Sn2GeSiO8 in Cmmm (-0.75% uniaxial deformation along [010]) was studied in SevenNet-l3i5+D3(BJ) (machine-learned potential), where its volume equals 10 Å³ per atom.
Within PET-OMAD-S (machine-learned potential), BaSrTi2O6 in P4/mmm (+1.5% uniaxial strain along [001]) is found to have a volume of 12 Å³ per atom.
Within PET-MAD-S 1.6 (machine-learned potential), InGaBi2 in R3m is found to have a volume of 35 Å³ per atom.
Within PET-OMat-S (machine-learned potential), Pt5InAs in P4/mmm is found to have a volume of 17 Å³ per atom.
Within PET-OMat-S (machine-learned potential), HfZrSi2O8 in I-4m2 (-2.4% uniaxial deformation along [100]) is found to have a volume of 11 Å³ per atom.
Within PBEsol, PtPd3Ni2Si3 in Amm2 (+3% uniaxial strain along [100]) is found to have a volume of 13 Å³ per atom.
bcc Ta was studied in PBEsol, where its volume equals 18 Å³ per atom. As measured, it has a volume of 18.01 Å³/atom (diffraction).
Ti2N2S in Cmc21 (P = 2 GPa) was studied in PET-MAD-S 1.6 (machine-learned potential), where its volume equals 18 Å³ per atom.
ZrSi2N4 in R3m (biaxially strained by +1.2% in the (0001) plane) was studied in GFN1-xTB (tight binding) (remark: doubtful: it relaxed to a cell whose proportions differ from the given one's by over 8%), where its volume equals 10 Å³ per atom.
cubic perovskite RbMgF3 was studied in PET-OMAD-S (machine-learned potential), where its volume equals 13 Å³ per atom.
VNbO4 in I-4m2 (collinear AFM, moments changing sign from one (001) plane to the next) was studied in PBEsol, where its volume equals 12 Å³ per atom.
MgSc2HfO6 in Imm2 was studied in r2SCAN, where its volume equals 12 Å³ per atom.
Li5AgO2S in P4/mmm (-0.75% uniaxial deformation along [100]) was studied in MACE-MPA-0 (machine-learned potential), where its volume equals 14 Å³ per atom.
Within PET-MAD-S 1.6 (machine-learned potential), hexagonal diamond Sn in P63/mmc is found to have a volume of 36 Å³ per atom. Experimentally, Sn (I41/amd) has a volume of 27.06 Å³/atom (298 K, diffraction).
Within PET-MAD-S 1.6+D3(BJ) (machine-learned potential), Ga2PAs in P-4m2 is found to have a volume of 21 Å³ per atom.
Within LDA, matlockite-type BaFCl in P4/nmm is found to have a volume of 22 Å³ per atom. In experiments on it, the volume is 23.56 Å³/atom (diffraction).
Within r2SCAN, Co2Pd3Si10 in I4/mmm (biaxially strained by -1.6% in the (001) plane) is found to have a volume of 14 Å³ per atom.
Within LDA, RbLi2CaSe4 in I4mm is found to have a volume of 22 Å³ per atom.
Within PBEsol, alpha-quartz SiO2 in P3221 (at 4 GPa) is found to have a volume of 12 Å³ per atom. Measurements on SiO2 (P3221) at ambient pressure find a volume of 12.57 Å³/atom (diffraction).
HfZrO4 in P-4m2 was studied in PBE+U, where its volume equals 11 Å³ per atom.
cubic CsCdCl3 in Pm-3m (-3% biaxial strain in the (001) plane) was studied in SevenNet-l3i5+D3(BJ) (machine-learned potential), where its volume equals 28 Å³ per atom. In the lab, unstrained CsCdCl3 (Pm-3m) shows a volume of 28.12 Å³/atom (diffraction).
Within PBEsol, CuO in P42/mnm is found to have a volume of 12 Å³ per atom. When CuO (C2/c) is measured, the volume is 10.13 Å³/atom (diffraction).
Within PET-OMAD-S (machine-learned potential), ScTi3N4 in Pm-3m (+1% biaxial strain in the (001) plane) is found to have a volume of 10 Å³ per atom.
HfW2CN2 in P3m1 (P = 6 GPa) was studied in PBEsol, where its volume equals 10 Å³ per atom.
Al2CO in P-6m2 was studied in PBEsol, where its volume equals 11 Å³ per atom.
Within SevenNet-0 (machine-learned potential), Sc3GaN4 in P4/mmm is found to have a volume of 11 Å³ per atom.
Co2AgAl in P-6m2 was studied in WC, where its volume equals 13 Å³ per atom.
Within Stillinger-Weber (force field), Zn2SeTe in P3m1 is found to have a volume of 26 Å³ per atom.
Within PET-OMat-S (machine-learned potential), periclase (MgO) (P = 3 GPa) is found to have a volume of 9 Å³ per atom. Experimentally, MgO (Fm-3m) at ambient pressure has a volume of 9.34 Å³/atom (296 K, diffraction).
HfTa3C4 in Pm-3m (biaxially strained by +1% in the (111) plane) was studied in PBE, where its volume equals 12 Å³ per atom.
Within PBE, Ga4P3N in P-43m is found to have a volume of 18 Å³ per atom.
Within PET-MAD-S 1.6 (machine-learned potential), orthorhombic NiGe in Pnma (biaxially strained by +1% in the (001) plane) is found to have a volume of 13 Å³ per atom. When unstrained NiGe (Pnma) is measured, the volume is 13.40 Å³/atom (diffraction).